We ran DFT (r2SCAN) on LaCu₃P₂ (P3̄m1) and found that its lattice constant a is 4.030 Å, its lattice constant c is 6.834 Å, its density is 6.762 g/cm³ and its mean distance to the nearest neighbour is 2.513 Å.
We ran DFT (r2SCAN) on Ba₅Ga₅Sn (P6̄m2) and found that its lattice constant a is 6.065 Å, its lattice constant c is 10.82 Å, its density is 5.561 g/cm³, its mean distance to the nearest neighbour is 3.122 Å, its shortest distance from Ba to its first shell of neighbours is 3.502 Å and its longest distance from Ba to its first shell of neighbours is 4.434 Å. Experiment gives it a = 5.995, c = 10.86 Å (diffraction).
When CdPb₄Se₅ (I4/mmm) (+2% biaxial strain in the (110) plane) is calculated with hybrid DFT (HSE06), the lattice constant a is 4.371 Å, the lattice constant c is 30.84 Å, the density is 7.533 g/cm³, the mean distance to the nearest neighbour is 2.868 Å, the shortest distance from Se to its first shell of neighbours is 2.749 Å and the longest distance from Se to its first shell of neighbours is 3.476 Å.
When Fe3CoPd4 (C2/m) is calculated with DFT (PBEsol), the lattice constant a is 8.322 Å, the lattice constant b is 3.748 Å, the lattice constant c is 7.502 Å, the density is 10.37 g/cm³, the mean distance to the nearest neighbour is 2.625 Å and the β of the conventional cell is 116.8 °.
When Zn₄Hg₃Se₃Te₄ (R3m) is calculated with DFT (r2SCAN), the lattice constant a is 4.317 Å, the lattice constant c is 75.11 Å, the density is 6.617 g/cm³, the mean distance to the nearest neighbour is 2.616 Å, the shortest distance from Se to its first shell of neighbours is 2.457 Å and the longest distance from Se to its first shell of neighbours is 2.650 Å.
When Cs₂SnPbSe₆ (P1) (-2% biaxial strain in the (001) plane) is calculated with DFT (r2SCAN), the lattice constant a is 7.135 Å, the lattice constant b is 7.396 Å, the lattice constant c is 8.285 Å, the density is 4.884 g/cm³, the mean distance to the nearest neighbour is 2.773 Å and the shortest distance from Se to its first shell of neighbours is 2.383 Å.
When Si₃C₂Ge (Cm) (+0.75% biaxial strain in the (001) plane) is calculated with DFT (PBEsol), the lattice constant a is 17.51 Å, the lattice constant b is 3.257 Å, the lattice constant c is 5.888 Å, the density is 3.773 g/cm³, the mean distance to the nearest neighbour is 1.977 Å and the shortest distance from C to its first shell of neighbours is 1.882 Å.
When ZrNb2VN4 (P2/m) (no spin) is calculated with DFT (r2SCAN), the lattice constant a is 5.353 Å, the lattice constant b is 3.111 Å, the lattice constant c is 5.403 Å, the density is 7.522 g/cm³ and the mean distance to the nearest neighbour is 2.174 Å.
When Ti₂TaNbCo₄Al₄ (Cm) (-1.5% biaxial strain in the (001) plane) is calculated with DFT (r2SCAN), the lattice constant a is 5.770 Å, the lattice constant b is 8.380 Å, the lattice constant c is 6.894 Å, the density is 7.266 g/cm³, the mean distance to the nearest neighbour is 2.477 Å and the shortest distance from Ta to its first shell of neighbours is 2.636 Å.
We ran DFT (r2SCAN) on Sn₅S₂SeTe₂ (R3̄m) and found that its lattice constant a is 4.304 Å, its lattice constant c is 52.35 Å, its density is 5.883 g/cm³, its mean distance to the nearest neighbour is 3.003 Å, its shortest distance from Sn to its first shell of neighbours is 2.936 Å and its longest distance from Sn to its first shell of neighbours is 3.151 Å.
When NaLiVF6 (P312) is calculated with DFT (r2SCAN), the lattice constant a is 5.061 Å, the lattice constant c is 4.495 Å, the density is 3.245 g/cm³ and the mean distance to the nearest neighbour is 1.919 Å.
When SnSb₂Te₄ (R3̄m) (at 1.5 GPa) is calculated with r2SCAN+rVV10, the lattice constant a is 4.303 Å, the lattice constant c is 41.15 Å, the density is 6.589 g/cm³, the mean distance to the nearest neighbour is 3.042 Å, the shortest distance from Sn to its first shell of neighbours is 3.108 Å and the longest distance from Sn to its first shell of neighbours is 3.108 Å. Experiment gives SnSb2Te4 (trigonal, R-3m) at ambient pressure a = 4.296, c = 41.546 Å (XRD) and a density of 6.493 g/cm³ (calculated from lattice parameters).
We ran DFT (PBEsol) on Ta₂Cr₂AlC₃ (P6₃/mmc) (+0.5% biaxial strain in the (0001) plane) and found that its lattice constant a is 3.039 Å, its lattice constant c is 22.61 Å, its density is 9.710 g/cm³, its mean distance to the nearest neighbour is 2.152 Å, its shortest distance from C to its first shell of neighbours is 1.970 Å and its longest distance from C to its first shell of neighbours is 2.215 Å.
When Ti₂NbCo₆Ni₃ (R3m) (+0.5% biaxial strain in the (11-20) plane) is calculated with DFT (r2SCAN), the lattice constant a is 5.089 Å, the lattice constant c is 18.53 Å, the density is 8.647 g/cm³, the mean distance to the nearest neighbour is 2.444 Å, the shortest distance from Ti to its first shell of neighbours is 2.484 Å and the longest distance from Ti to its first shell of neighbours is 2.616 Å.
When ScNi₄Zn (F4̄3m) is calculated with DFT (r2SCAN), the lattice constant a is 6.686 Å, the density is 7.668 g/cm³, the mean distance to the nearest neighbour is 2.489 Å, the shortest distance from Zn to its first shell of neighbours is 2.770 Å and the longest distance from Zn to its first shell of neighbours is 2.895 Å.
We ran r2SCAN+D3(BJ) on C₅H₁₀CdN₄O₄S₂ (P2₁2₁2₁) and found that its lattice constant a is 8.110 Å, its lattice constant b is 9.478 Å, its lattice constant c is 14.64 Å, its density is 2.164 g/cm³, its mean distance to the nearest neighbour is 1.207 Å and its shortest distance from C to its first shell of neighbours is 1.087 Å.
When Ta₇Ir (Pm3̄) is calculated with DFT (r2SCAN), the lattice constant a is 5.212 Å, the density is 17.11 g/cm³ and the mean distance to the nearest neighbour is 2.664 Å.
When CF4 (Cmc21) is calculated with HSE06+D3, the lattice constant a is 7.527 Å, the lattice constant b is 7.882 Å, the lattice constant c is 4.645 Å, the density is 2.121 g/cm³, the mean distance to the nearest neighbour is 1.325 Å and the shortest distance from C to its first shell of neighbours is 1.324 Å.
We ran HSE06+D3 on Ga5Al3Se5S3 (P3m1) (-0.75% uniaxial strain along [1-100]) and found that its lattice constant a is 3.664 Å, its lattice constant c is 32.70 Å, its density is 4.002 g/cm³, its mean distance to the nearest neighbour is 2.395 Å, its shortest distance from Ga to its first shell of neighbours is 2.349 Å and its longest distance from Ga to its first shell of neighbours is 2.496 Å.
We ran DFT (r2SCAN) on La₄InGa₃O₁₂ (P1̄) and found that its lattice constant a is 5.583 Å, its lattice constant b is 5.624 Å, its lattice constant c is 7.941 Å, its density is 7.138 g/cm³ and its mean distance to the nearest neighbour is 2.073 Å.
When SbB₂NAs₂ (Imm2) (at 1 GPa) is calculated with r2SCAN+D3(BJ), the lattice constant a is 2.833 Å, the lattice constant b is 3.305 Å, the lattice constant c is 19.10 Å, the density is 5.707 g/cm³, the mean distance to the nearest neighbour is 1.944 Å and the shortest distance from B to its first shell of neighbours is 1.615 Å.
When Ca₂CuF₈ (C2/m) (+1% biaxial strain in the (010) plane) is calculated with DFT (r2SCAN), the lattice constant a is 9.575 Å, the lattice constant b is 7.155 Å, the lattice constant c is 4.483 Å, the density is 3.404 g/cm³, the mean distance to the nearest neighbour is 1.982 Å and the shortest distance from Ca to its first shell of neighbours is 2.252 Å.
When CaCoSb₂ (P4/nmm) (at 4 GPa) is calculated with DFT (PBEsol), the lattice constant a is 4.203 Å, the lattice constant c is 9.494 Å, the density is 6.782 g/cm³, the mean distance to the nearest neighbour is 2.767 Å, the shortest distance from Sb to its first shell of neighbours is 2.486 Å and the longest distance from Sb to its first shell of neighbours is 3.218 Å.
When WRu₂Ni₃Al₄ (P4mm) is calculated with DFT (r2SCAN), the lattice constant a is 2.930 Å, the lattice constant c is 14.79 Å, the density is 8.761 g/cm³, the mean distance to the nearest neighbour is 2.521 Å, the shortest distance from Ni to its first shell of neighbours is 2.469 Å and the longest distance from Ni to its first shell of neighbours is 2.930 Å.
When Pt₅PbP (P4/mmm) (+2.4% biaxial strain in the (110) plane) is calculated with DFT (r2SCAN), the lattice constant a is 3.995 Å, the lattice constant c is 7.464 Å, the density is 16.93 g/cm³, the mean distance to the nearest neighbour is 2.541 Å, the shortest distance from P to its first shell of neighbours is 2.449 Å and the longest distance from P to its first shell of neighbours is 2.449 Å.
We ran DFT (r2SCAN) on Hf₄Ru₃Zn (P4/mmm) (at 4 GPa) and found that its lattice constant a is 3.215 Å, its lattice constant c is 12.93 Å, its density is 13.45 g/cm³, its mean distance to the nearest neighbour is 2.780 Å, its shortest distance from Ru to its first shell of neighbours is 2.771 Å and its longest distance from Ru to its first shell of neighbours is 2.792 Å.
We ran r2SCAN+D3(BJ) on Ge2S3Se (Cm) and found that its lattice constant a is 10.77 Å, its lattice constant b is 5.921 Å, its lattice constant c is 6.032 Å, its density is 3.306 g/cm³, its mean distance to the nearest neighbour is 2.252 Å and its β of the conventional cell is 123.2 °.
When Rh2Al3In3 (Pmc21) (at 6 GPa) is calculated with DFT (r2SCAN), the lattice constant a is 7.883 Å, the lattice constant b is 5.076 Å, the lattice constant c is 6.962 Å, the density is 7.525 g/cm³, the mean distance to the nearest neighbour is 2.565 Å and the shortest distance from In to its first shell of neighbours is 2.667 Å.
When In₃GaSb₄ (I4̄2m) is calculated with DFT (r2SCAN), the lattice constant a is 6.454 Å, the lattice constant c is 25.76 Å, the density is 5.579 g/cm³, the mean distance to the nearest neighbour is 2.738 Å, the shortest distance from Sb to its first shell of neighbours is 2.680 Å and the longest distance from Sb to its first shell of neighbours is 2.841 Å.
We ran DFT (r2SCAN) on pyrite-type PbO₂ and found that its lattice constant a is 5.377 Å, its density is 10.22 g/cm³, its mean distance to the nearest neighbour is 2.196 Å, its shortest distance from Pb to its first shell of neighbours is 2.196 Å and its longest distance from Pb to its first shell of neighbours is 2.196 Å. Experiment gives PbO2 (β, P42/mnm) a density of 9.375 g/cm³ (single crystal).
We ran DFT (PBEsol) on U₂Pt₂In (P4/mbm) (remark: not the ground state) and found that its lattice constant a is 7.693 Å, its lattice constant c is 3.572 Å, its density is 15.41 g/cm³ and its mean distance to the nearest neighbour is 2.838 Å. As measured, it has a = 7.654, c = 3.725 Å (U3Si2 type).
We ran DFT (r2SCAN) on PbBi₂O₆ (P3̄1m) (at 7.5 GPa) and found that its lattice constant a is 5.579 Å, its lattice constant c is 4.939 Å, its density is 8.993 g/cm³ and its mean distance to the nearest neighbour is 2.144 Å.